Simulation summary

crystal  space group  system  observed  functional  result
NiVSi  Pnma, no. 62  -  -  r2SCAN  E_f -0.62 eV/atom
Pd7Se4  P21212, no. 18  -  -  r2SCAN  modulus of rigidity (G) 29 GPa; Young's modulus 81 GPa
NbScC2  R-3m, no. 166  -  -  r2SCAN  E_f -0.75 eV/atom
PbNi2Tm6  Immm, no. 71  -  -  r2SCAN  ratio of the second-largest to the largest principal plasma energy 0.99; flat-surface absorptance averaged over the solar spectrum 44 %; light transmittance τv of a layer of thickness 10 nm under daylight illumination 27 %; −ε1/ε2 at 633 nm 0.09; reflectivity at 633 nm 54 %; difference in reflectivity between polarization directions at a wavelength of 633 nm 15 points
InCrCl6  C2  -  -  HSE06  theoretical Eg (direct) 4.34 eV; bandgap calculated with spin–orbit coupling (SOC) 4.28 eV
IrSrGe3  I4mm, no. 107  -  -  r2SCAN  theoretical energy band gap 0.00 eV
Ga2BaI6  R3, no. 146  -  -  r2SCAN+rVV10  bulk modulus B 9 GPa
EuEr2S4  Pnma  -  density 6.18 g/cm³ (CaFe2O4 type, single crystal, X-ray)  r2SCAN  volumetric mass density 6.20 g cm⁻³; energy above the convex hull of competing phases -35 meV/atom
Zn2SiS4  I-4, no. 82  bands: hse06, direction: fastest, kelvin: 300, field: 100, length: 50  -  ensemble Monte Carlo (on r2SCAN's valleys corrected by HSE06)  electron drift mobility in the field direction from Monte Carlo simulation 240 cm² V⁻¹ s⁻¹
TlBe2Zr2  Cmmm, no. 65  -  -  r2SCAN  total magnetic moment per atom 0.00 Bohr magnetons per atom
CoSrF6  R-3m, no. 166  -  -  r2SCAN+U  maximum local magnetic moment 0.89 μB; magnetisation μ0M 0.00 T; energy advantage of parallel spin alignment over the best alternative arrangement -1 meV per magnetic atom
InTh3  Pm-3m, no. 221  -  -  r2SCAN+rVV10  total magnetic moment per atom 0.00 Bohr magnetons per atom
Nb2Co  I4/mcm  (100) surface, no spin  -  r2SCAN  E_surf 2.79 J m⁻²
Fe2KS3  Cmcm, no. 63  -  -  r2SCAN  bulk modulus B 21 GPa
AlSb(110)  F-43m, no. 216  -  -  r2SCAN+rVV10  E_surf 0.77 J m⁻²
VNiO4  C2/c, no. 15  temperature: 300  -  r2SCAN  four-phonon scattering fraction for heat-carrying modes at 300 K from the Boltzmann transport equation with r2SCAN 3.3 %; phonon mean free path at which the normalized cumulative κL reaches 0.5 (BTE with r2SCAN, T = 300 K) 37.0 nm
GeTeS  P21/c, no. 14  -  -  r2SCAN  ion-clamped dielectric constant (r²SCAN) 8.24
L12 Al3Zr  -  -  -  r2SCAN  r2SCAN electron-phonon resistivity at 300 K in the lowest-resistivity direction, including any SOC correction 9.93 μΩ·cm
CuTi4O2  Cmcm, no. 63  -  -  r2SCAN  total magnetic moment per atom 0.00 Bohr magnetons per atom
Mo2Ra3O9  R-3c, no. 167  temperature: 900, bands: hse06, carriers: electrons, doping: 19  -  phonons at Γ and the response to a field (r2SCAN)  static dielectric constant εs (AMSET input) 16.4; effective polar phonon energy 39 meV
Zr2CS MAX phase(10-10)  -  -  -  r2SCAN  E_surf 1.83 J m⁻²
HfY2N3  P-3m1, no. 164  -  -  r2SCAN  volumetric mass density 8.22 g cm⁻³; energy above the convex hull of competing phases 9 meV/atom; cohesion energy 6.80 eV/atom; D(EF) 0.18 per eV per atom
LuIr7  Fm-3m  -  -  r2SCAN  modulus of rigidity (G) 191 GPa; Young's modulus 475 GPa
Ti3N  R-3c  -  -  r2SCAN  width of the hyperbolic energy window 0.00 eV; chroma C* 6; L* 78; a* (+ red, − green) -3; b* (yellowness/blueness) 5; minimum ħω_p over polarizations 2.40 eV
Pb3Te4  R-3m  (01-15) surface  -  r2SCAN+rVV10  E_vac − EF 4.51 eV
La3Te2S  P-3m1, no. 164  -  -  PBEsol  E_f -1.79 eV/atom
BeHgTe2  I-42d, no. 122  -  -  AMSET without the carriers' screening of phonons (r2SCAN's bands fitted to HSE06's, with spin-orbit coupling)  polar optical phonon (POP) fraction of intrinsic hole scattering at 600 K 97 %; thermoelectric power factor (PF) anisotropy ratio, best/worst axis, with hole doping optimized for the best axis (AMSET, T = 600 K) 1.0; doping-optimised p-type AMSET power factor along the most favourable axis at 600 K 11.5 μW/(cm K²); AMSET-predicted p-type electrical conductivity at a carrier density of 10¹⁹ cm⁻³ and T = 600 K 37 S/cm; hole drift mobility μ computed using AMSET at a carrier density of 10¹⁹ cm⁻³ and 600 K 23 cm² V⁻¹ s⁻¹
zircon-type YAsO4  I41/amd  -  density 4.85 g/cm³ (chernovite (zircon type))  r2SCAN  volumetric mass density 4.81 g cm⁻³; energy above the convex hull of competing phases -188 meV/atom; cohesion energy 5.65 eV/atom
Be3Mo(01-12)  R-3m, no. 166  -  -  r2SCAN  E_vac − EF 4.68 eV
Sn3Cu2Pr2  Cmcm, no. 63  -  -  anisotropic Eliashberg theory in r2SCAN  anisotropic Migdal–Eliashberg critical temperature Tc calculated with r²SCAN 0.0 K
Mo3ThRb2O12  C2/c, no. 15  -  volume 16.41 Å³/atom (293 K, diffraction)  r2SCANh  mean atomic volume 16.4 Å^3/atom
Hf3C2N  Immm, no. 71  -  -  r2SCAN  bulk modulus B 259 GPa